Calculated properties

LuGe₂TaO₈ [I4̄, tetragonal]
functional: DFT-PBEsol
cell volume per atom: 10.3 Å³ per atom

NbOCl2Br [C2/m], at 8 GPa
functional: rVV10
cell volume per atom: 19.7 Å³ per atom

CdHgBi₂As₂ [Pm, monoclinic]
functional: DFT-HSE06
cell volume per atom: 27.5 Å³ per atom

CaMgAu₂Al [F222, orthorhombic]
functional: DFT-PBEsol
cell volume per atom: 20.8 Å³ per atom

ZnCdAl₂Cl₈ [P1, triclinic]
functional: rVV10
cell volume per atom: 26.1 Å³ per atom

ZnO [I4cm, tetragonal]
functional: CHGNet 0.3.0 (machine-learned potential)
cell volume per atom: 13.9 Å³ per atom
lab value: ZnO (P63mc): volume 11.80 Å³/atom (diffraction)

InSnCu₄ [F4̄3m, cubic]
functional: HISS
cell volume per atom: 15.3 Å³ per atom

ordered Ge₀.₃Si₀.₇ [R3m, rhombohedral], +0.75% (0001) biaxial strain
functional: r2SCAN-L
cell volume per atom: 21.0 Å³ per atom